DFT results

rVV10 run on Hf3 Pt1 Se8 [C2/m] finished: formation energy from the elements = -1.01 eV atom⁻¹
BEEF-vdW run on Ga4 La1 Pd1 [Cmcm], (1 1 0) surface plane, 12.5 Å film (remark: doubtful: it includes the strain energy of another functional's geometry) finished: E_surf = 0.91 J/m^2
r2SCAN run on Al6 Co1 Cu2 Ru1 [P3m1] finished: near-Fermi-level density of states (DOS, window half-width ≈ 0.2 eV) = 0.332 states/eV per atom
HSE06 run on Ca1 Ga2 Sr1 [Amm2], (0 1 0) surface plane, 8.2 Å film finished: near-Fermi-level density of states (DOS, window half-width ≈ 0.2 eV) = 0.448 states/eV per atom
r2SCAN run on Cd1 Cu2 Ge1 S1 Te3 [Cm] (remark: doubtful: the gap is so narrow that the bands may be inverted) finished: CBM effective mass = 0.21 m_0
HSE06 run on Ca2 Pd3 Sn2 [R3m], neutral tin vacancy (11-fold site), 28-atom cell finished: near-Fermi-level density of states (DOS, window half-width ≈ 0.4 eV) = 0.389 states/eV per atom
r2SCAN run on Cu5 Ga6 Sc1 Si1 [Cm], close pair (remark: doubtful: the reference from which the result counts may be unsound) finished: pair interaction energy E_int (negative values indicate attraction) = 0.082 eV
LDA run on Sn1 Te5 [P2/m], (1 0 0) surface plane, 21.9 Å film finished: near-Fermi-level density of states (DOS, window half-width ≈ 0.2 eV) = 0.673 states/eV per atom
HSE06 run on CoIn2 [Fddd], (010) surface, 9.4 Å film finished: net spin moment = 0.50 Bohr magnetons per atom
r2SCAN run on Co2 Si1 Ti1, (110) film, about 8 Å thick (remark: doubtful) finished: net spin moment = 0.28 Bohr magnetons per atom
HISS run on Cu9 Zn2 Zr1 [C2/m] finished: near-Fermi-level density of states (DOS, window half-width ≈ 0.4 eV) = 0.366 states/eV per atom
mTASK run on silver thiophosphate [Pmn2_1], substitutional molybdenum on the phosphorus site, 1 in 4 finished: M_tot per cell = 1 μB, maximum site-projected spin moment = 0.932 μB
PBEsol run on Cu8 Pt2 Rh1 [C2/m], (0 0 1) surface plane, 11.1 Å film finished: E_surf = 2.14 J/m^2
HISS+SOC run on CaYAuSn [F-43m], (110) surface, 5.2 Å film finished: CBM depth below vacuum = 3.01 eV
HSE06 run on chalcopyrite silver aluminium selenide finished: unit-cell parameter a = 6.011 angstrom, lattice constant c = 10.98 angstrom; vs expt.: a = 5.974 Å (powder X-ray diffraction)
HSE06 run on As1 In2 P1 [Pmc2_1], (0 1 0) surface plane, 7.3 Å film finished: ionization energy = 5.29 eV
r2SCAN+SOC run on Sc2Si3 [Fdd2] finished: near-Fermi-level density of states (DOS, window half-width ≈ 0.4 eV) = 0.357 states/eV per atom
HSE06 run on H8 Np3 Y1 [Pm-3m] (remark: doubtful: the cells may be in different spin or electronic states, so their differences needn't come from the stated change) finished: near-Fermi-level density of states (DOS, window half-width ≈ 0.4 eV) = 0.168 states/eV per atom, spin polarization near the Fermi level = -32.54 %, maximum site-projected spin moment = 3.368 μB, mixing enthalpy with respect to Fm-3m NpH2 and Fm-3m YH2 = -101.6 meV per atom
r2SCAN+D3(BJ) run on Al3 Hf3 Ir1 Si2 [P-62m] finished: formation energy from the elements = -0.78 eV atom⁻¹
r2SCAN run on La2NiGa6 [Fm-3m], (311) surface, 10.6 Å film finished: mean NN distance = 2.578 angstrom, film thickness measured between the outermost atomic centers = 9.381 angstrom, shortest interatomic contact = 2.345 angstrom
PBEsol run on Cs2 Pb1 Te2 [C2/c], substitutional iodine on the tellurium site, 1 in 12 finished: M_tot per cell = 1 μB, maximum site-projected spin moment = 0.235 μB
r2SCAN run on As2 Hf4 P1 Sb1 [P-6m2], (11-20) surface plane, 5.6 Å film finished: workfunction = 4.17 eV
HISS run on Ge1 O8 Ti1 Zr2 [Imm2], (0 1 0) surface plane, 9.9 Å film finished: calculated band gap = 4.25 eV
PBEsol run on α-NiS [P63/mmc], (10-10) surface, 5.9 Å film finished: E_surf = 0.53 J/m^2